First-principles data

compound; symmetry; system; theory; remark; result; expt.
CrWGe2Si2(010) slab; Amm2, no. 38; thickness t = 4.6 Å; GGA-PBE; doubtful; "mean distance to the nearest neighbour 2.469 Å; distance between the film's outermost nuclei 2.908 Å; shortest distance between two atoms 2.354 Å"; -
scheelite-type BaWO4; I41/a; neutral Ba vacancy, 24-atom cell; GGA-PBE; doubtful; "net spin moment of the cell 2 μB; largest spin moment on one atom 0.462 μB"; -
ordered Cd0.25Zn0.75O(010) slab; Cm, no. 8; thickness t = 8.3 Å; GGA-PBE; -; calculated band gap 1.18 eV; Cd0.25Zn0.75O (alloy, P63mc): band gap 2.46 eV (film, near-band-edge luminescence)
CrTi2N3; Immm, no. 71; -; GGA-PBEsol; -; net moment 0.31 μB per atom; -